Task: estimate the HSE result for trigonal Y2AlSiSe4 [P-3m1, trigonal].
Answer: computed band gap 0.89 eV

Task: estimate the HSE result for tetragonal BaLaH2OI [P4/nmm, tetragonal].
Answer: computed band gap 4.03 eV

Q: What does r²SCAN give for orthorhombic Sr3Pd4H11 [Fmm2, orthorhombic]?
A: The computed band gap is 0.00 eV.

Task: estimate the r²SCAN result for orthorhombic MoO3 (molybdenum trioxide) [Pmc2_1, orthorhombic].
Answer: computed band gap 2.21 eV
Experimentally, MoO3 (Pnma) has a band gap of 2.9 eV.

Q: What does HSE06+D3 give for HgCdTeSe [R3m]?
A: The computed band gap is 0.48 eV.

Q: What does HSE give for orthorhombic BaZn(PO4)F [Pna2_1, orthorhombic]?
A: The computed band gap is 6.10 eV.

Task: estimate the DD-r2SCANH with spin-orbit coupling result for Ga3AlO6 [R-3].
Answer: computed band gap 6.68 eV
When Al0.5Ga1.5O3 (alloy, monoclinic beta, C2/m) is measured, the band gap is 5.15 eV (film, XPS energy loss onset).

Task: estimate the r²SCAN result for cuspidine-type Y4Si2O7N2.
Answer: computed band gap 4.22 eV

Task: estimate the HSE result for monoclinic Ba3Bi2Se6 [C2/m, monoclinic].
Answer: computed band gap 1.24 eV

Q: What does r2SCAN+rVV10 give for trigonal Mg5InBi4 [P-3m1, trigonal]?
A: The computed band gap is 0.00 eV.

Q: What does HSE give for rhombohedral Li13Ag3Co16C64O64 [R3m, rhombohedral]?
A: The computed band gap is 3.14 eV.

Task: estimate the r2SCAN+D4 result for LaHgSb [Cmcm].
Answer: computed band gap 0.00 eV

Task: estimate the HSE result for GdAg24AlRh6F48 [P1].
Answer: computed band gap 2.77 eV

Task: estimate the HSE result for tetragonal TaMoO4 [I4_1md, tetragonal].
Answer: computed band gap 1.76 eV

Q: What does HSE give for rhombohedral Y2CBr2 [R-3m, rhombohedral]?
A: The computed band gap is 1.58 eV.

Q: What does HSE give for hexagonal WSeS (tungsten sulfoselenide) [P-6m2, hexagonal]?
A: The computed band gap is 1.19 eV.
Experimentally, WSeS (P3m1) has an optical gap of 1.84 eV (film, 1 layer, photoluminescence band centre).

Q: What does G0W0 with spin-orbit coupling give for double perovskite strontium aluminum tantalate?
A: The computed band gap is 5.87 eV.

Q: What does r²SCAN give for rhombohedral Rh2Ir7HgSn8Bi2 [R-3m, rhombohedral]?
A: The computed band gap is 0.00 eV.

Task: estimate the HSE result for BeAl2SiN4 [I-4].
Answer: computed band gap 4.69 eV

Q: What does r2SCAN+rVV10 give for tetragonal Cu3In2AlTe6 [I-42d, tetragonal]?
A: The computed band gap is 0.81 eV.

Q: What does HSE give for NbRuW17S35 [P3m1]?
A: The computed band gap is 0.44 eV.

Task: estimate the HSE result for monoclinic Zr25O30SeS19 [C2, monoclinic].
Answer: computed band gap 1.76 eV

Task: estimate the r2SCAN+rVV10 result for orthorhombic Mg2CdTeSe2 [Pmn2_1, orthorhombic].
Answer: computed band gap 1.62 eV

Task: estimate the HSE result for hexagonal Sr2IrTaO6 [P6_3/mmc, hexagonal].
Answer: computed band gap 3.00 eV

Task: estimate the HSE06+D3 result for Cs2MgGeTe4 [I-42m].
Answer: computed band gap 1.52 eV

Task: estimate the HSE result for monoclinic GaSe (gallium selenide) [C2/c, monoclinic].
Answer: computed band gap 0.94 eV
In experiments on GaSe (phase not stated), the band gap is 2.05 eV (298 K).

Task: estimate the GW (G0W0 from r2SCAN) result for boron oxide-I.
Answer: computed band gap 10.29 eV
When B2O3 (P3121) is measured, the band gap is 9.0 eV (α, hexagonal).

Task: estimate the HSE result for monoclinic GaAlTe3 [Cc, monoclinic].
Answer: computed band gap 1.42 eV

Q: What does HSE give for orthorhombic LaAl2N3 [Cmc2_1, orthorhombic]?
A: The computed band gap is 2.79 eV.

Task: estimate the HSE result for orthorhombic ordered Sc0.25Al0.75N [Cmmm, orthorhombic].
Answer: computed band gap 2.96 eV

Task: estimate the PBE0 result for NaLiCa2Lu2Si2O8F4 [Fdd2].
Answer: computed band gap 7.20 eV

Task: estimate the DD-r2SCANH with spin-orbit coupling result for monoclinic PbBi4Si5O18 [Pm, monoclinic].
Answer: computed band gap 4.42 eV